crystal; symmetry; case; functional; result; experiment
zinc-blende ZnTe; -; at a pressure of 1.5 GPa; PET-OMAD-S (machine-learned potential); "polycrystalline shear modulus in the Voigt-Reuss-Hill approximation 23.26 GPa; VRH Young's modulus 61.17 GPa; C11 74.18 GPa; C12 45.46 GPa; C44 32.14 GPa; ν_VRH 0.315"; "ZnTe (F-43m): Young's modulus 61 GPa (literature aggregate value); ZnTe (F-43m) at ambient pressure: shear modulus 23.4 GPa, Poisson's ratio 0.3; ZnTe (cubic, F-43m) at ambient pressure: C11 72.2 GPa, C44 31.15 GPa (single crystal, 298 K); ZnTe (zincblende, F-43m) at ambient pressure: C12 40.8 GPa (298 K)"
strontium chloride; Pnnm; -; DFT (PBE); "polycrystalline shear modulus in the Voigt-Reuss-Hill approximation 7.90 GPa; VRH Young's modulus 19.55 GPa; ν_VRH 0.237; longitudinal acoustic velocity (polycrystalline average) 2.990 km/s; aggregate shear-wave velocity VS 1.756 km/s"; SrCl2 (fluorite, Fm-3m): shear modulus 14.41 GPa (single crystal, 298 K, isotropic Hill average from single-crystal elastic constants, Brillouin scattering), Poisson's ratio 0.313 (single crystal, 300 K, isotropic Hill average from single-crystal elastic constants, ultrasonic pulse), longitudinal speed of sound 4.122 km/s, transverse speed of sound 2.168 km/s (300 K, isotropic Hill average from single-crystal constants, pulse ultrasonic elastic constants)
YScInN₃; I4mm; -; PET-MAD-S 1.6 (machine-learned potential); "polycrystalline shear modulus in the Voigt-Reuss-Hill approximation 112.1 GPa; VRH Young's modulus 277.4 GPa; C11 343.8 GPa; C12 72.65 GPa; C13 119.4 GPa; C33 273.2 GPa"; -
cubic BAs; F-43m; at 4 GPa; DFT (PBEsol); "polycrystalline shear modulus in the Voigt-Reuss-Hill approximation 134.1 GPa; VRH Young's modulus 312.4 GPa; C11 295.9 GPa; C12 85.01 GPa; C44 157.6 GPa"; "BAs (F-43m) at ambient pressure: C12 76 GPa (single crystal, 295 K, picosecond interferometry); BAs (cubic, F-43m) at ambient pressure: shear modulus 128 GPa, Young's modulus 388 GPa (single crystal), C44 149 GPa (single crystal, 298 K); BAs (zinc blende, F-43m) at ambient pressure: C11 285 GPa (single crystal, surface acoustic waves and picosecond ultrasonics)"
rock-salt LiBr; Fm-3m; -; PET-OMAD-S (machine-learned potential); "polycrystalline shear modulus in the Voigt-Reuss-Hill approximation 19.05 GPa; VRH Young's modulus 47.11 GPa; C11 53.89 GPa; C12 17.79 GPa; C44 19.74 GPa; highest Γ-point phonon frequency of the simulation cell 211.0 cm-1"; shear modulus 15.02 GPa (NaCl structure, polycrystal, 298 K, Voigt-Reuss-Hill average of single-crystal constants, from single-crystal elastic constants), Young's modulus 37.67 GPa (NaCl structure, polycrystal, 298 K, Voigt-Reuss-Hill average of single-crystal constants, from single-crystal elastic constants), C11 39.4 GPa (single crystal, 298 K), C12 18.9 GPa (300 K), C44 19.1 GPa (single crystal, 298 K)
B1 lithium chloride; -; -; PET-OMAD-S (machine-learned potential); "polycrystalline shear modulus in the Voigt-Reuss-Hill approximation 23.37 GPa; VRH Young's modulus 57.05 GPa; C11 62.23 GPa; C12 19.94 GPa; C44 24.97 GPa; ν_VRH 0.221"; shear modulus 19.23 GPa (NaCl structure, polycrystal, 298 K, Voigt-Reuss-Hill average of single-crystal constants, from single-crystal elastic constants), Young's modulus 47.97 GPa (NaCl structure, polycrystal, 298 K, Voigt-Reuss-Hill average of single-crystal constants, from single-crystal elastic constants), C11 49.27 GPa (single crystal, 295 K), C12 22.8 GPa (NaCl structure, single crystal, 298 K, adiabatic, ultrasonic), C44 24.95 GPa (single crystal, 300 K), Poisson's ratio 0.248 (rock salt, 295 K, Hill average of single-crystal constants, ultrasonic pulse)
rock-salt MgSe; Fm-3m; -; PET-OMAD-S (machine-learned potential); "polycrystalline shear modulus in the Voigt-Reuss-Hill approximation 42.32 GPa; VRH Young's modulus 103.8 GPa; C11 124.7 GPa; C12 32.38 GPa; C44 39.93 GPa; ν_VRH 0.226"; -
Hf4CN3; Pm-3m; -; PET-OMAD-S (machine-learned potential); "polycrystalline shear modulus in the Voigt-Reuss-Hill approximation 170.1 GPa; VRH Young's modulus 419.0 GPa; highest Γ-point phonon frequency of the simulation cell 586.7 cm-1; ΔH_mix relative to HfC (Fm-3m) and HfN (Fm-3m) -51.66 meV/atom; ν_VRH 0.232; longitudinal acoustic velocity (polycrystalline average) 5.945 km/s"; -
ordered Si₀.₇₅Ge₀.₂₅O₂; Immm; -; DFT (PBEsol); "polycrystalline shear modulus in the Voigt-Reuss-Hill approximation 185.7 GPa; VRH Young's modulus 455.2 GPa; highest Γ-point phonon frequency of the simulation cell 904.4 cm-1; ΔH_mix relative to GeO₂ (P42/mnm) and SiO₂ (P42/mnm) 18.64 meV/atom; ν_VRH 0.226; longitudinal acoustic velocity (polycrystalline average) 10.47 km/s"; -
Zr₃MoAl₂N₂; P3m1; -; MACE-MPA-0 (machine-learned potential); "polycrystalline shear modulus in the Voigt-Reuss-Hill approximation 70.50 GPa; VRH Young's modulus 180.6 GPa; C11 215.0 GPa; C12 79.33 GPa; C13 104.6 GPa; C33 234.0 GPa"; -
Ti₃NbC₄; Pm-3m; -; PET-OMAD-S (machine-learned potential); "polycrystalline shear modulus in the Voigt-Reuss-Hill approximation 163.7 GPa; VRH Young's modulus 403.2 GPa; highest Γ-point phonon frequency of the simulation cell 634.5 cm-1; ΔH_mix relative to TiC (Fm-3m) and NbC (Fm-3m) -34.02 meV/atom; ν_VRH 0.232; longitudinal acoustic velocity (polycrystalline average) 8.991 km/s"; Ti0.75Nb0.25C (alloy, Fm-3m): Young's modulus 497 GPa (nanoindentation)
β-yttrium disilicate; -; -; PET-OMAD-S (machine-learned potential); "polycrystalline shear modulus in the Voigt-Reuss-Hill approximation 59.31 GPa; VRH Young's modulus 156.0 GPa; ν_VRH 0.315; longitudinal acoustic velocity (polycrystalline average) 7.380 km/s; aggregate shear-wave velocity VS 3.835 km/s; θD^el 544.1 K"; shear modulus 65 GPa, Young's modulus 188 GPa (beta (type C), ceramic, 300 K, nanoindentation), Poisson's ratio 0.32
ordered ZnTe₀.₅Se₀.₅; P-4m2; -; DFT (PBEsol); "polycrystalline shear modulus in the Voigt-Reuss-Hill approximation 25.18 GPa; VRH Young's modulus 65.63 GPa; highest Γ-point phonon frequency of the simulation cell 195.9 cm-1; ΔH_mix relative to ZnSe (F-43m) and ZnTe (F-43m) 22.82 meV/atom; ν_VRH 0.303; longitudinal acoustic velocity (polycrystalline average) 3.999 km/s"; -
ordered InP₀.₇₅As₀.₂₅; P-43m; -; PET-OMAD-S (machine-learned potential); "polycrystalline shear modulus in the Voigt-Reuss-Hill approximation 29.93 GPa; VRH Young's modulus 77.33 GPa; C11 87.42 GPa; C12 49.10 GPa; C44 40.36 GPa; ν_VRH 0.292"; -
defect chalcopyrite HgAl₂Se₄; -; -; PET-MAD-S 1.6 (machine-learned potential); "polycrystalline shear modulus in the Voigt-Reuss-Hill approximation 21.69 GPa; VRH Young's modulus 54.58 GPa; C11 55.75 GPa; C12 24.02 GPa; C13 31.12 GPa; C33 55.74 GPa"; -
cubic lithium sulfide; -; -1.5% isotropic strain within the (110) plane; DFT (PBEsol); "polycrystalline shear modulus in the Voigt-Reuss-Hill approximation 34.94 GPa; VRH Young's modulus 83.78 GPa; strain energy Es 2.359 meV/atom; average in-plane stress (tensile positive) -1.568 GPa; ν_VRH 0.199"; -
Zr₂TaNbN₄; P-6m2; -; MACE-MPA-0 (machine-learned potential); "polycrystalline shear modulus in the Voigt-Reuss-Hill approximation 154.2 GPa; VRH Young's modulus 395.1 GPa; C11 519.2 GPa; C12 185.1 GPa; C13 191.0 GPa; C33 537.7 GPa"; -
α-aluminum hydride; -; -; PET-OMAD-S (machine-learned potential); "polycrystalline shear modulus in the Voigt-Reuss-Hill approximation 21.83 GPa; VRH Young's modulus 54.00 GPa; C11 73.18 GPa; C12 -9.26 GPa; C13 29.39 GPa; C33 82.96 GPa"; -
tetragonal magnesium fluoride; -; at a pressure of 6 GPa; DFT (PBEsol); "polycrystalline shear modulus in the Voigt-Reuss-Hill approximation 45.29 GPa; VRH Young's modulus 121.5 GPa; C11 152.7 GPa; C12 134.9 GPa; C13 86.51 GPa"; "MgF2 (P42/mnm) at ambient pressure: shear modulus 54.7 GPa, Young's modulus 114 GPa (polycrystal), C11 138 GPa (single crystal), C12 88 GPa (single crystal); MgF2 (sellaite, P42/mnm) at ambient pressure: C13 62.9 GPa (single crystal)"
cubic strontium fluoride; Fm-3m; -; DFT (PBEsol); "polycrystalline shear modulus in the Voigt-Reuss-Hill approximation 34.45 GPa; VRH Young's modulus 89.41 GPa; C11 125.5 GPa; C12 47.76 GPa; C44 31.78 GPa; ν_VRH 0.298"; shear modulus 34.6 GPa (300 K, Hill average of single-crystal elastic constants), Young's modulus 90 GPa (cubic, polycrystal, 293 K), C11 123.5 GPa (fluorite, single crystal, 300 K, ultrasonic), C12 43.05 GPa (fluorite, single crystal, 300 K, ultrasonic), C44 31.28 GPa (fluorite, single crystal, 300 K, ultrasonic), Poisson's ratio 0.29
CaAl2Si2-type BaMg₂As₂; -; -; DFT (PBEsol); "polycrystalline shear modulus in the Voigt-Reuss-Hill approximation 35.00 GPa; VRH Young's modulus 84.84 GPa; C11 92.99 GPa; C12 27.50 GPa; C13 27.31 GPa"; -
HfNbC₂; P4/nmm; SL with (m, n) = (2, 2); PET-OMAD-S (machine-learned potential); "polycrystalline shear modulus in the Voigt-Reuss-Hill approximation 161.6 GPa; VRH Young's modulus 399.6 GPa; ν_VRH 0.236; longitudinal acoustic velocity (polycrystalline average) 6.652 km/s; aggregate shear-wave velocity VS 3.909 km/s; θD^el 570.0 K"; -
zirconium silicate; I4₁/amd; at a pressure of 5 GPa; DFT (PBEsol); "polycrystalline shear modulus in the Voigt-Reuss-Hill approximation 105.1 GPa; VRH Young's modulus 275.8 GPa; C11 450.2 GPa; C12 84.59 GPa; C13 164.9 GPa"; ZrSiO4 (zircon, I41/amd) at ambient pressure: shear modulus 98.5 GPa (293 K, resonant ultrasound spectroscopy), Young's modulus 210 GPa (ceramic, sintered, 5-15% porosity), C11 423.7 GPa (single crystal, nonmetamict), C12 69.7 GPa (single crystal, 298 K, nonmetamict), C13 149 GPa (single crystal, 298 K, nonmetamict)
AgAuSn; R3m; -; PET-MAD-S 1.6 (machine-learned potential); "polycrystalline shear modulus in the Voigt-Reuss-Hill approximation 15.44 GPa; VRH Young's modulus 43.31 GPa; C11 79.01 GPa; C12 60.43 GPa; C13 82.76 GPa; C33 136.2 GPa"; -